Simulation summary

Calculations on Cd3ZnSe4 (No. 6) (at a pressure of 2 GPa) with DFT-PBEsol yield a d_max from Zn to its first coordination shell of 2.465 Å and a ΔV/V of -3.330 %. Experiment gives MnCO3 (R-3c) a volume of 10.28 Å³/atom (diffraction). Calculations on rhodochrosite (manganese carbonate) (No. 167) with DFT-PBE (remark: not the ground state) yield an average volume per atom of 10.5 Å^3/atom.